crystal & space group & case & method & result & experiment \\
\hline
Bi2Te3-type diindium tritelluride & - & Si_Te center (6-fold site), 1 of 21 replaced & r2SCAN+D3(BJ) & unit cell dimension a 4.271 Å; cell parameter along the c axis 28.47 Å; mean dopant-site bond length (CN = 6) 2.916 Å; change in cell volume per atom -2.804 % & - \\
NaBaBO3 & C2/m & - & r²SCAN & unit cell dimension a 9.569 Å; b 5.561 Å; cell parameter along the c axis 6.154 Å & a = 9.561, b = 5.561, c = 6.173 Å (diffraction, on the paper's own axes) \\
Y₃Pt₂AgIn₃ & P31m & - & r²SCAN & unit cell dimension a 7.745 Å; cell parameter along the c axis 3.817 Å & - \\
Y₆MoSb₂ & P-62m & - & r²SCAN & unit cell dimension a 8.187 Å; cell parameter along the c axis 4.357 Å; crystal density 5.732 g/cm3; mean nearest-neighbour distance 3.100 Å; minimum distance between any two atoms 2.930 Å & - \\
Cu3P & P63cm & - & GGA-PBEsol & unit cell dimension a 6.854 Å; cell parameter along the c axis 7.099 Å & a = 6.95, c = 7.12 Å (hexagonal) \\
1T-vanadium(IV) selenide & P-3m1 & Br_Se center, 1 of 18 replaced & rVV10 & unit cell dimension a 3.410 Å; cell parameter along the c axis 6.212 Å; mean dopant-site bond length (CN = 3) 2.702 Å; change in cell volume per atom 0.195 % & - \\
CoNi₃Al₄ & Pmmm & Au_Co center, 1 of 4 replaced & r²SCAN & unit cell dimension a 2.878 Å; b 4.082 Å; cell parameter along the c axis 8.166 Å; mean dopant-site bond length (CN = 8) 2.599 Å; change in cell volume per atom 3.135 % & - \\
In2GaP2As & Cm & - & r²SCAN & unit cell dimension a 13.65 Å; b 4.102 Å; cell parameter along the c axis 5.834 Å & - \\
LaRuPd₂Al₄ & R-3m & - & r²SCAN & unit cell dimension a 4.229 Å; cell parameter along the c axis 27.71 Å & - \\
NbRu₅Al₄ & P4/mmm & - & r²SCAN & unit cell dimension a 3.043 Å; cell parameter along the c axis 14.96 Å; crystal density 8.468 g/cm3; mean nearest-neighbour distance 2.603 Å; minimum distance between any two atoms 2.566 Å & - \\
Hf₂S (dihafnium sulfide) & P6₃/mmc & La_Hf center, 1 of 16 replaced & r²SCAN & unit cell dimension a 3.413 Å; cell parameter along the c axis 11.92 Å; mean dopant-site bond length (CN = 3) 2.818 Å; change in cell volume per atom 3.417 % & - \\
NbCrN & P4/nmm & - & r²SCAN & unit cell dimension a 3.007 Å; cell parameter along the c axis 7.364 Å & a = 3.029, c = 7.36 Å (powder X-ray diffraction) \\
CaTi₃Bi₄ & Fmmm & W_Ca center, 1 of 4 replaced & r²SCAN & unit cell dimension a 5.929 Å; b 10.35 Å; cell parameter along the c axis 25.50 Å; mean dopant-site bond length (CN = 17) 3.690 Å; change in cell volume per atom 0.219 % & - \\
Ru₃Pt₄NiAl₄ & Cm & Cu_Pt center (next to 3 Al and 5 Ru), 1 of 12 replaced & r²SCAN & unit cell dimension a 6.788 Å; b 3.909 Å; cell parameter along the c axis 15.19 Å; mean dopant-site bond length (CN = 8) 2.592 Å; change in cell volume per atom -0.453 % & - \\
SiO₂ (silicon dioxide) & I-42d & Bi_Si center, 1 of 16 replaced & r²SCAN & unit cell dimension a 4.995 Å; cell parameter along the c axis 7.387 Å; mean dopant-site bond length (CN = 4) 2.096 Å; change in cell volume per atom 2.889 % & - \\
TiMo₃Se₆Te₂ & Imm2 & - & r2SCAN+D3(BJ) & unit cell dimension a 3.391 Å; b 26.35 Å; cell parameter along the c axis 5.917 Å & - \\
Co₂Pt₇ & Fmmm & Ir_Co center, 1 of 6 replaced & r²SCAN & unit cell dimension a 3.869 Å; b 11.65 Å; cell parameter along the c axis 11.69 Å; mean dopant-site bond length (CN = 12) 2.725 Å; change in cell volume per atom 0.820 % & - \\
In₂Al₃P₅ & R3m & - & r²SCAN & unit cell dimension a 3.987 Å; cell parameter along the c axis 48.99 Å; crystal density 3.437 g/cm3; mean nearest-neighbour distance 2.410 Å; minimum distance between any two atoms 2.353 Å & - \\
SnSi₉ & Cm & P_Si center (site 1 of 5), 1 of 27 replaced & r²SCAN & unit cell dimension a 6.777 Å; b 19.57 Å; cell parameter along the c axis 3.922 Å; mean dopant-site bond length (CN = 4) 2.358 Å; change in cell volume per atom -0.837 % & - \\
orthorhombic magnesium silicon nitride & Pna2₁ & Au_Si center, doped with 12.5% gold & r²SCAN & unit cell dimension a 5.377 Å; b 6.480 Å; cell parameter along the c axis 5.061 Å; mean dopant-site bond length (CN = 4) 2.100 Å; change in cell volume per atom 3.986 % & - \\
InAl₂P₂As & I-4m2 & - & HSE & unit cell dimension a 4.015 Å; cell parameter along the c axis 17.07 Å; crystal density 3.690 g/cm3; mean nearest-neighbour distance 2.427 Å; minimum distance between any two atoms 2.392 Å & - \\
ZrS (zirconium monosulfide) & P4/nmm & N_S center, 1 of 16 replaced & r²SCAN & unit cell dimension a 3.590 Å; cell parameter along the c axis 5.497 Å; mean dopant-site bond length (CN = 6) 2.327 Å; change in cell volume per atom -1.579 % & - \\
Ta₂WSi₂ & P4/mbm & - & r²SCAN & unit cell dimension a 6.545 Å; cell parameter along the c axis 3.537 Å & - \\
Zr2N & I41/amd & As substituting for N, 1 in 10 & r²SCAN & unit cell dimension a 4.600 Å; cell parameter along the c axis 9.701 Å; mean dopant-site bond length (CN = 6) 2.507 Å; change in cell volume per atom 4.231 % & - \\
SnWMoS₆ & Cm & - & HSE06+D3 & unit cell dimension a 16.03 Å; b 3.267 Å; cell parameter along the c axis 7.235 Å; crystal density 5.531 g/cm3; mean nearest-neighbour distance 2.416 Å; conventional unit cell angle β 110.6 degrees & - \\
SrCF & C2/m & - & r²SCAN & unit cell dimension a 7.198 Å; b 4.096 Å; cell parameter along the c axis 7.233 Å & - \\
CsHSe & R3m & - & HSE & unit cell dimension a 5.694 Å; cell parameter along the c axis 11.28 Å & - \\
delafossite CuAlO2 & R-3m & Pb substituting for Cu, 11.1% Pb & r²SCAN & unit cell dimension a 2.852 Å; cell parameter along the c axis 17.39 Å; mean dopant-site bond length (CN = 2) 2.240 Å; change in cell volume per atom 3.149 % & - \\
MgHfAs₂ & R3m & - & r²SCAN & unit cell dimension a 3.840 Å; cell parameter along the c axis 19.63 Å & - \\
SnGe₄Si & P3m1 & As_Ge center (next to 1 Si and 3 Sn), 1 of 16 replaced & r²SCAN & unit cell dimension a 4.112 Å; cell parameter along the c axis 10.02 Å; mean dopant-site bond length (CN = 4) 2.586 Å; change in cell volume per atom 0.911 % & - \\
ZrTaC & - & (110)-oriented film, ≈9-Å-thick layer, indices in the ordered crystal's lattice basis & GGA-PBEsol & unit cell dimension a 5.559 Å; b 5.961 Å; mean nearest-neighbour distance 2.153 Å; thickness d from the bottommost to the topmost atom 8.185 Å & - \\
h-TiAl₂ & - & Sb_Ti center, 1 of 12 replaced & r²SCAN & unit cell dimension a 3.950 Å; b 12.17 Å; cell parameter along the c axis 4.003 Å; mean dopant-site bond length (CN = 12) 2.886 Å; change in cell volume per atom 2.000 % & - \\